formula, space group, functional, volume [Å³ per atom], experiment
ordered Sn0.25Si0.75O2, "C2, no. 5", rigid-ion Morse (force field), 15, -
WMo2, P-3m1, EAM (force field), 16, -
Mg3SeO6, "R-3, no. 148", PBEsol, 10, -
α-quartz SiO2, -, r2SCAN, 13, volume = 13.03 Å³/atom (diffraction)
Na6AsPS4Se4, P1, vdW-DF2, 25, -
RuTeSe, "Pmn21, no. 31", r2SCAN+rVV10, 21, -
In4AsN2Sb, "Pmm2, no. 25", LDA, 22, -
ordered AlP0.8As0.2, "I-4, no. 82", MACE-MPA-0 (machine-learned potential), 21, -
ordered BeBr0.5Cl1.5, "Cm, no. 8", PET-OMAD-S+D3(BJ) (machine-learned potential), 22, -
ordered Hf0.2Ti0.8N, "Immm, no. 71", PBEsol, 10, -
HfTiGe2Si2, "C2, no. 5", r2SCAN, 16, -
Sc2BiO4Br, "P4/mmm, no. 123", PBE, 19, -